Computed values

crystal & symmetry & system & theory & remark & result & observed \\
\hline
Fe3VN & P4/mmm, #123 & - & DFT (PBEsol) & doubtful & a-axis lattice constant 3.662 Å; lattice constant c 3.832 Å; theoretical density 7.512 g cm⁻³; average nearest-neighbor distance ⟨dNN⟩ 2.000 Å; shortest V nearest-neighbour distance 1.916 Å; first-shell V bond distance (max.) 1.916 Å & - \\
B2 RuTi & - & at 4 GPa & DFT (PBEsol) & - & a-axis lattice constant 3.027 Å; theoretical density 8.915 g cm⁻³; average nearest-neighbor distance ⟨dNN⟩ 2.622 Å; shortest Ru nearest-neighbour distance 2.622 Å; first-shell Ru bond distance (max.) 2.622 Å; relative volume variation -1.646 % & RuTi (Pm-3m) at ambient pressure: a = 3.067 Å (diffraction) \\
AlSc2Y2N5 & R-3m, #166 & - & DFT (PBEsol) & - & a-axis lattice constant 3.233 Å; lattice constant c 39.23 Å; theoretical density 5.116 g cm⁻³; average nearest-neighbor distance ⟨dNN⟩ 2.253 Å & - \\
ordered Ta0.75Nb0.25C & Cmmm, #65 & -1.5% [001] uniaxial strain & DFT (PBE) & - & a-axis lattice constant 6.374 Å; unit cell dimension b 8.978 Å; lattice constant c 3.117 Å; theoretical density 12.73 g cm⁻³; average nearest-neighbor distance ⟨dNN⟩ 2.227 Å; shortest Nb nearest-neighbour distance 2.239 Å & - \\
Al2LuLaO6 & I-42m, #121 & - & DFT-LDA & - & a-axis lattice constant 5.199 Å; lattice constant c 7.477 Å; theoretical density 7.622 g cm⁻³; average nearest-neighbor distance ⟨dNN⟩ 1.974 Å & - \\
PdCoSi2 & P21, #4 & +3% [010] uniaxial strain & DFT (PBEsol) & - & a-axis lattice constant 4.548 Å; unit cell dimension b 4.750 Å; lattice constant c 4.547 Å; theoretical density 7.493 g cm⁻³; average nearest-neighbor distance ⟨dNN⟩ 2.379 Å; shortest Si nearest-neighbour distance 2.357 Å & - \\
Sc3AlN4 & R-3m & - & DFT (PBEsol) & - & a-axis lattice constant 3.096 Å; lattice constant c 30.16 Å; theoretical density 4.335 g cm⁻³; average nearest-neighbor distance ⟨dNN⟩ 2.173 Å & - \\
GaSc2N3 & Immm, #71 & at 20 GPa & DFT (PBE) & - & a-axis lattice constant 3.062 Å; unit cell dimension b 4.377 Å; lattice constant c 9.068 Å; theoretical density 5.510 g cm⁻³; average nearest-neighbor distance ⟨dNN⟩ 2.135 Å; shortest Ga nearest-neighbour distance 2.121 Å & - \\
Al5CuNbTi & P4/mmm, #123 & - & r2SCAN meta-GGA & - & a-axis lattice constant 3.798 Å; lattice constant c 8.562 Å; theoretical density 4.562 g cm⁻³; average nearest-neighbor distance ⟨dNN⟩ 2.685 Å; shortest Nb nearest-neighbour distance 2.685 Å; first-shell Nb bond distance (max.) 2.907 Å & - \\
V8CO & P4/mmm, #123 & at 6 GPa & DFT (PBE) & - & a-axis lattice constant 3.923 Å; lattice constant c 7.800 Å; theoretical density 6.026 g cm⁻³; average nearest-neighbor distance ⟨dNN⟩ 2.115 Å; average of the 6 shortest interatomic distances from the O site 1.956 Å & - \\
LiBiPb2O6 & R3 & -1.5% biaxial strain in the (0001) plane & DFT (PBEsol) & - & a-axis lattice constant 5.674 Å; lattice constant c 14.78 Å; theoretical density 8.780 g cm⁻³; average nearest-neighbor distance ⟨dNN⟩ 2.166 Å; shortest O nearest-neighbour distance 2.134 Å; first-shell O bond distance (max.) 2.362 Å & - \\
GeSi2N4 & P21/m, #11 & +2% [010] uniaxial strain & DFT (PBEsol) & - & a-axis lattice constant 7.709 Å; unit cell dimension b 3.024 Å; lattice constant c 7.739 Å; theoretical density 3.912 g cm⁻³; average nearest-neighbor distance ⟨dNN⟩ 1.753 Å; shortest Ge nearest-neighbour distance 1.829 Å & - \\
Ta2LuYO8 & P2, #3 & at 1.5 GPa & DFT (PBEsol) & - & a-axis lattice constant 5.054 Å; unit cell dimension b 5.349 Å; lattice constant c 5.232 Å; theoretical density 8.905 g cm⁻³; average nearest-neighbor distance ⟨dNN⟩ 1.970 Å; shortest O nearest-neighbour distance 1.872 Å & - \\
CuAl & P4/mmm, #123 & - & DFT (PBEsol) & - & a-axis lattice constant 2.842 Å; lattice constant c 3.212 Å; theoretical density 5.793 g cm⁻³; average nearest-neighbor distance ⟨dNN⟩ 2.573 Å & CuAl (body-centered orthorhombic): density = 5.13 g/cm³ \\
Ni2FeMn & Pmmm, #47 & +2% isotropic strain within the (001) plane & DFT (PBEsol) & - & a-axis lattice constant 2.532 Å; unit cell dimension b 3.613 Å; lattice constant c 4.907 Å; theoretical density 8.438 g cm⁻³; average nearest-neighbor distance ⟨dNN⟩ 2.440 Å; shortest Mn nearest-neighbour distance 2.453 Å & - \\
LiPt7 & Fm-3m & - & r2SCAN meta-GGA & - & a-axis lattice constant 7.800 Å; theoretical density 19.21 g cm⁻³; average nearest-neighbor distance ⟨dNN⟩ 2.758 Å; shortest Li nearest-neighbour distance 2.758 Å; first-shell Li bond distance (max.) 2.758 Å & a = 7.725 Å (diffraction) \\